formula; space group; case; observed; theory; remark; result
SnNCl; P3m1; -; -; PBE+D3(BJ); -; "lattice constant a 3.410 Å; lattice constant c 5.520 Å; density 5.023 g/cm³; mean distance to the nearest neighbour 2.310 Å; shortest distance from Cl to its first shell of neighbours 2.765 Å; longest distance from Cl to its first shell of neighbours 2.765 Å"
rock-salt TaC; Fm-3m; -; C44 190 GPa (B1, single crystal, neutron data), Poisson's ratio 0.24 (experiment of Brown et al. 1966), Debye temperature 616 K (NaCl type, calorimetric); r²SCAN; -; "elastic constant C44 188.8 GPa; Poisson's ratio (Hill average) 0.227; longitudinal speed of sound in a polycrystal 6.690 km/s; transverse speed of sound in a polycrystal 3.977 km/s; elastic Debye temperature 586.9 K"
GeSi2O6; C2; -; -; SevenNet-l3i5+D3(BJ) (machine-learned potential); -; energy of formation -2.4 eV per atom
GeSi5N8; I-4; +2% equibiaxial strain in (110), other strain components zero; -; PBEsol; -; mean electron mass 0.64 electron masses
V6PtPd; Pm-3; -; -; PBEsol; without LO-TO splitting; top optical phonon 285 cm⁻¹
RuCo3Si4; R3; under biaxial strain of -1% in the (0001) plane; -; r2SCAN+rVV10; -; "density of states within about 0.2 eV of the Fermi level 0.361 states/eV per atom; spin polarisation near the Fermi level -53.06 %; largest spin moment on one atom 0.455 μB"
ZnZrH6; R-3m; -; -; PET-OMAD-S (machine-learned potential); -; bulk modulus 97 GPa
FeCo2Ni; P4/mmm; -; -; EAM (force field); without LO-TO splitting; top optical phonon 310 cm⁻¹
cubic GeTe; Fm-3m; -; GeTe (amorphous): optical gap 0.52 eV (298 K, photon energy where absorption coefficient is 100 cm-1); AM05; -; calculated band gap 0.2 eV
ZrTiSi4; F222; -; -; PBEsol; -; volume 15 Å³ per atom
SnSSe; -; 2D form; -; PBE0@PBE; doubtful; ionization potential 6.7 eV
cubic CsPbBr3; -; uniaxial strain ε = -2.4% along [110]; -; HSE06@PBE; -; calculated smallest direct gap 2.308 eV
SnS2; Fd-3m; -; SnS2 (P-3m1): formation enthalpy -167 kJ/mol (298 K); LDA; -; energy of formation -0.5 eV per atom
SnBiSbSe4; -; sheet; -; LDA (VWN); -; calculated band gap 0.5 eV
tetragonal LiInO2; -; -; band gap 4.0 eV (tetragonal, powder, UV-vis diffuse reflectance); LDA; -; calculated band gap 1.9 eV
LiSrLaHf3O9; P3m1; -; -; MACE-MPA-0 (machine-learned potential); -; energy of formation -3.4 eV per atom
Hf5Ga3; P63/mcm; +2.4% biaxial strain in the (0001) plane, other dimensions held; -; PBE; -; density of states within about 0.4 eV of the Fermi level 0.742 states/eV per atom
SbNb2VO10; Pm; -; -; LAK; -; hole mass (harmonic mean over directions) 2.184 m_e
IrNiGe; P63/mmc; -; -; MACE-MPA-0 (machine-learned potential); -; volume 13 Å³ per atom
Co5PdO8; R-3m; -; -; r²SCAN; -; largest spin moment on one atom 2.640 μB
TaNb4N5; R-3m; -; -; PET-OMat-S (machine-learned potential); -; volume 11 Å³ per atom
TiTa; Cmmm; at the lattice parameters of TiW; -; PET-OMat-S (machine-learned potential); without LO-TO splitting; top optical phonon 187 cm⁻¹
GaAlPSb; P3m1; -; -; PET-MAD-S 1.6 (machine-learned potential); -; bulk modulus 60 GPa
SnSi5C6; P3m1; -; -; LDA; -; hole mass (harmonic mean over directions) 0.583 m_e